Q: What does LDA give for vaterite CaCO3 (Ama2 model)?
A: The V/N is 11.3 A^3/atom.
In the lab, CaCO3 (Ama2) shows a volume of 12.22 Å³/atom (diffraction).

Q: What does PET-MAD-S 1.6 (machine-learned potential) give for B-Ta2O5 ((010) in-plane biaxial strain of +0.75%)?
A: The V/N is 12.0 A^3/atom.
As measured, unstrained Ta2O5 (Pmmm) has a volume of 12.73 Å³/atom (diffraction).

Task: estimate the GGA-PBE result for Al4Pt3Ir in #6.
Answer: V/N 15.4 A^3/atom

Task: estimate the MACE-MPA-0+D3(BJ) (machine-learned potential) result for In2Al3P2As3 in R3m (at 8 GPa).
Answer: V/N 21.7 A^3/atom